Compound; Space group; Case; Method; Computed max. energy gap near EF [eV]; Computed E_LUMO − E_HOMO [eV]; measured
KNaNb2O6; Pm; Li substituting for K, 1 in 4; rMS-RPBEl; 1.977; 1.977; -
WMg3O6; #148; point defect Mo_W (site 1 of 2), on 1 of 4 sublattice sites; HSE06 hybrid DFT; 4.093; 4.093; -
distrontium stannate; #138; -; DD-RSH-CAM; 6.198; 6.198; Sr2SnO4 (Cmce): optical gap 4.6 eV (roughly, at an unstated temperature, by optical absorption)
InGa7Se5S3; P3m1; neutral S vacancy (site 2 of 3), 48-atom cell; SCAN+rVV10; 0.961; 0.961; -